First-principles data

Task: estimate the DFT-HSE06 result for ordered MgAl1.5Ga0.5O4 (Cm).
Answer: calculated smallest direct gap 6.333 eV

Task: estimate the GW (G0W0@r²SCAN) result for Cu3 Ga3 Se8 Si1 (P-4).
Answer: calculated smallest direct gap 1.635 eV

Task: estimate the DFT-HSE06 result for Cd1 S7 Zn6 (R3m) (+1.8% shear strain between [11-20] and [0001]).
Answer: calculated smallest direct gap 2.753 eV, energy relative to the unstrained cell 0.559 meV/atom and shear stress 0.481 GPa

Q: What does DFT-HSE06 give for Al1 B2 N3 (I-4m2) (-0.5% biaxial strain in the (001) plane)?
A: The calculated smallest direct gap is 5.050 eV.

Task: estimate the HISS result for ZnGePAs (R3m) (at 4 GPa) (remark: doubtful).
Answer: calculated smallest direct gap 0.328 eV

Q: What does DFT-PBEsol give for ordered Sn0.5Si0.5O2 (Pmn21)?
A: The calculated smallest direct gap is 2.011 eV.

Task: estimate the DFT-HSE06 result for Cu3 S3 Se1 V1 (R3m) (+0.75% uniaxial strain along [11-20]).
Answer: calculated smallest direct gap 2.305 eV, energy relative to the unstrained cell 0.181 meV/atom and uniaxial stress, positive in tension 0.382 GPa

Q: What does DFT-HSE06 give for Ag2 Be1 O4 Ti1 (I-42m)?
A: The calculated smallest direct gap is 2.933 eV.

Q: What does DFT (LDA) give for Br2 S2 Zr1 (C2/m) (+2% biaxial strain in the (001) plane)?
A: The calculated smallest direct gap is 1.305 eV.

Q: What does DFT-r2SCAN give for B1 Ga3 P4 (P-4m2) (+0.75% biaxial strain in the (001) plane)?
A: The calculated smallest direct gap is 0.916 eV.

Measurements on unstrained HfO2 (monoclinic, P21/c) find a smallest direct gap of 5.61 eV (powder, 300 K, diffuse reflectance).
Task: estimate the evGW0@PBEsol result for monoclinic hafnium oxide (+2% uniaxial strain along [001]).
Answer: calculated smallest direct gap 6.112 eV

Task: estimate the GW (G0W0@PBEsol) result for hexagonal lithium phosphide (P63/mmc) (at 12 GPa).
Answer: calculated smallest direct gap 2.812 eV